| Formula | Space group | System | observed | Theory | Remark | ΔH_f [eV atom⁻¹] |
|---|---|---|---|---|---|---|
| cementite-type Cr3C | - | - | - | PET-OMat-S (machine-learned potential) | - | -0.13 |
| AuGa2Sb3As6 | #156 | - | - | r2SCAN+D3(BJ) | - | 0.03 |
| NbAu2 | #227 | - | - | PET-OMat-S (machine-learned potential) | - | 0.29 |
| In2Al3As4P | #119 | - | - | SCAN | doubtful: it includes the strain energy of another functional's geometry | -0.49 |
| Ba4AsTe3 | #221 | - | - | DFT (r2SCAN) | - | -1.80 |
| SrGaAlS4 | P4/nbm | - | - | r2SCAN+D3(BJ)-ATM | - | -1.59 |
| TaNbW2 | #47 | - | - | SG4 | - | -0.06 |
| KSnH | P21/m | - | - | PET-OMat-S (machine-learned potential) | - | -0.21 |
| Cr3Te4 | #148 | - | - | DFT-PBEsol | - | -0.14 |
| Zr2InTe4 | #10 | - | - | MACE-MPA-0 (machine-learned potential) | - | -0.79 |
| Nb5Mn4Rh | #123 | - | - | PET-OMat-S (machine-learned potential) | - | -0.16 |
| CaYIr2Ga | Imm2 | - | - | DFT (r2SCAN) | - | -0.79 |
| Co2Ni3Pt5Cu6 | #1 | ordered, space group P1, 59% unlike pairs | - | DFT (r2SCAN) | - | -0.05 |
| Ta4ZnGaC2 | #187 | - | - | RPA@r2SCAN | - | -0.53 |
| C24H16N2 | #14 | - | - | r2SCAN+D3(BJ) | - | -0.03 |
| Mg8Pt4Pd2ZnCu | #10 | - | - | DFT (r2SCAN) | - | -0.68 |
| FeCo3Ni | #25 | - | - | DFT-PBEsol | not the ground state | 0.07 |
| molybdenum(IV) telluride | #12 | - | MoTe2 (P21/m): formation enthalpy -84 kJ/mol (powder, 298.15 K, quoted from O'Hare and Hope) | r2SCAN+rVV10 | - | -0.29 |
| Bi6O8Se | #148 | - | - | LAK | doubtful: it includes the strain energy of another functional's geometry | -1.25 |
| TaSi3C2Ge2 | P-4m2 | - | - | OFR2 | - | 0.17 |
| Mg2La2Sb2C | I4/mmm | - | - | hybrid DFT (HSE06) | - | -0.81 |
| AuCuIn2 | #187 | - | - | PET-OMat-S (machine-learned potential) | - | 0.01 |
| C3H7SbO2 | #2 | - | - | r2SCAN+D3(BJ) | - | -0.29 |
| Cu2ZnTiS2Se2 | P1 | - | - | DFT (r2SCAN) | - | -0.82 |
| Sn3Cd2SeTe4 | #160 | - | - | hybrid DFT (HSE06) | doubtful: it includes the strain energy of another functional's geometry | -0.34 |
| Sn4Zn2S3Se3 | C2/m | - | - | DFT (r2SCAN) | - | -0.42 |
| Cs2VBr4I2 | #139 | - | - | SevenNet-l3i5 (machine-learned potential) | - | -1.30 |
| MnCo3 | P63/mmc | - | - | DFT (r2SCAN) | - | 0.05 |
| Mg2CdZn2Se5 | I-4m2 | - | - | optB88-vdW | doubtful: it includes the strain energy of another functional's geometry | -0.95 |
| LaReIn5 | #123 | - | - | SCAN+rVV10 | - | -0.22 |
| Mg3P2O8 | #64 | - | Mg3P2O8 (P21/c): formation enthalpy -3790 kJ/mol | WC | doubtful: it includes the strain energy of another functional's geometry | -2.59 |
| Ti2Fe7 | #69 | - | - | DFT-PBEsol | - | -0.18 |